Simulation summary

Calculations on scandium yttrium aluminum nitride (Sc$_{2}$YAlN$_{4}$) (Pmmm) with PET-OMAD-S (machine-learned potential) yield a volume of 11.3 Å³/atom.
With GGA-PBE, we obtain for the (110) surface of Au-Pt compound AuPt (P4/mmm) (7.9 Å film) a density of states within about 0.2 eV of the Fermi level of 0.823 states/eV per atom.
Calculations on Zr$_{2}$O$_{2}$TeS (P2$_{1}$) with DFT-LDA yield a volume of 16.4 Å³/atom.
With optB88-vdW, we obtain for F-site S in calcium fluoride (CaF$_{2}$) (Fm$\bar{3}$m) (1 in 16) a net spin moment of the cell of 1 μB and a largest spin moment on one atom of 0.739 μB.
With rev-vdW-DF2, we obtain for the (100) surface of lanthanum palladium antimonide (LaPd$_{2}$Sb$_{2}$) (P4/nmm) (7.0 Å film) (remark: doubtful: it includes the strain energy of another functional's geometry) a surface energy of 0.92 J/m2.
With GGA-PBEsol, we obtain for Se-site P (site 3 of 3) in a sheet of W$_{2}$MoS$_{3}$Se$_{3}$ (16.7% P) a height between the outermost atoms of 3.466 Å, a mean distance from the doped site to its 3 nearest neighbours of 2.414 Å and a change in area per atom of 0.172 %.
Calculations on AuHg$_{3}$SO (Pmm2) with rSCAN (remark: doubtful: it includes the strain energy of another functional's geometry) yield an energy of mixing from AuHg3O2 and AuHg3S2 in the Pmma structure of 14.44 meV/atom.
Calculations on ordered Bi$_{2}$S$_{1.5}$Te$_{1.5}$ (Cm) with PBE+D3(BJ) yield a lattice constant a of 7.250 Å, a lattice constant b of 4.186 Å and a lattice constant c of 19.29 Å.
With DFT-LDA, we obtain for the (11$\bar{2}$0) surface of indium gallium aluminum arsenide (InGa$_{2}$Al$_{2}$As$_{5}$) (R3m) (4.0 Å film) an ionization energy of 5.54 eV.
With r²SCAN, we obtain for ordered W$_{0.75}$Mo$_{0.25}$N (P$\bar{6}$m2) a density of states within about 0.4 eV of the Fermi level of 0.502 states/eV per atom.
Calculations on tetragonal Zr$_{2}$Fe with SevenNet-0 (machine-learned potential) yield a volume of 18.8 Å³/atom. When it is measured, the volume is 19.01 Å³/atom (diffraction).
With GGA-PBE, we obtain for a neutral Au-on-Bi antisite in Au2Bi (Fd-3m) (24-atom cell) a mean outward shift of the defect site's first shell of neighbours of -0.053 Å and a largest shift of a host atom of 0.120 Å.
Calculations on MnBi (P63/mmc) with DFT-LDA yield a density of states within about 0.2 eV of the Fermi level of 0.635 states/eV per atom, a mean Fermi velocity of 4.649 10⁵ m/s, a spin polarisation near the Fermi level of -10.13 % and a largest spin moment on one atom of 3.216 μB. Experimentally, it has an ordered moment of 4 μB (low-temperature phase, NiAs type, for Mn, 10 K, neutron diffraction).
Calculations on magnesium bismuth oxide (MgBi$_{2}$O$_{6}$) (Pmn2$_{1}$) with GGA-PBE (remark: doubtful: it includes the strain energy of another functional's geometry) yield a formation energy of -1.13 eV/atom.
Calculations on zinc-blende CdSe (F$\bar{4}$3m) with DFT-LDA yield a hole mass (harmonic mean over directions) of 0.102 m_e. When CdSe (P63mc) is measured, the hole mass is 0.6 m_e (density-of-states).
Calculations on a Ga$_{3}$PAs$_{2}$(010) slab (Imm2) (12.0 Å film) with DFT-LDA yield an ionization energy of 5.18 eV.